| Formula | Space group | System | Theory | Remark | Result | measured |
|---|---|---|---|---|---|---|
| InSSbTe$_2$ | Pm | 2D form, 1 ML | r2SCAN+D3(BJ)-ATM+SOC | - | calculated band gap 0.7 eV | - |
| MgPb$_4$S$_4$Se | C2/m | (110) surface plane, 11.6 Å thin film | r²SCAN | - | electron affinity 3.2 eV | - |
| Ti6Fe4AlIn | I4/mmm | - | SevenNet-0 (machine-learned potential) | - | bulk modulus 116 GPa | - |
| Fe$_4$Sn$_2$U | P4$_2$/mnm | (100) surface plane, 3.5 Å thin film | GGA-PBEsol | - | mean distance to the nearest neighbour 2.269 Å; distance between the film's outermost nuclei 3.338 Å; shortest distance between two atoms 2.045 Å | - |
| Heusler Co$_2$GaMn | - | Au atom occupying a Ga lattice site, 1 in every 8 substituted | r²SCAN | - | substitution energy 1.8 eV | - |
| MnFePt6Ni | Fmm2 | - | GGA-PBEsol | - | formation energy -0.2 eV per atom | - |
| Fe$_2$Si | P$\bar{3}$m1 | - | PBEsol+DMFT | - | largest lasting moment of a d shell in the paramagnet 2.298 μB; largest instantaneous moment of a d shell 2.571 μB | - |
| PtTe2 | P63mc | sheet, 2 layers | r2SCAN+D3(BJ) | doubtful | work function 4.3 eV | PtTe2 (1T, P-3m1): work function = 4.65 eV (single crystal, (001) face, ultraviolet photoelectron spectroscopy) |
| La$_2$Rh$_9$Sr | R$\bar{3}$m | neutral La monovacancy, supercell of 36 atoms | r2SCAN+D3(BJ)-ATM+SOC | - | density of states within about 0.4 eV of the Fermi level 1.111 states/eV per atom | - |
| CoSn8 | P-62m | (10-10) surface, 6.9 Å film | r2SCAN+rVV10 | doubtful | density of states within about 0.2 eV of the Fermi level 0.471 states/eV per atom | - |
| TaNbWSi6 | Fmm2 | neutral Si vacancy (next to 3 Nb, 5 Si, 1 Ta and 1 W), 27-atom cell | HSE | - | density of states within about 0.4 eV of the Fermi level 0.307 states/eV per atom | - |
| Mn$_2$NiPt$_6$ | Fmmm | (010) surface plane, 11.3 Å thin film | GGA-PBEsol | not the ground state | calculated band gap 0.0 eV | - |
| Co$_2$GaTa | Fm$\bar{3}$m | (110) surface plane, 8.3 Å thin film | MS-B86bl | - | density of states within about 0.2 eV of the Fermi level 0.538 states/eV per atom; spin polarisation near the Fermi level 10.24 %; largest spin moment on one atom 0.999 μB | - |
| Pd$_{13}$Pt$_2$ | P$\bar{1}$ | neutral Pd monovacancy (site 1 of 7), palladium-rich, 30 atoms/cell | GGA-PBEsol | - | formation energy 1.4 eV | - |
| GeInN$_2$Zr$_4$ | P$\bar{6}$m2 | (11$\bar{2}$0) surface plane, 8.1 Å thin film | WC | doubtful: it includes the strain energy of another functional's geometry | surface energy 1.9 J/m² | - |
| NTi$_4$ | Cmmm | F atom occupying a N lattice site, 1 in every 6 substituted | PET-MAD-S 1.6 (machine-learned potential) | - | substitution energy 0.1 eV | - |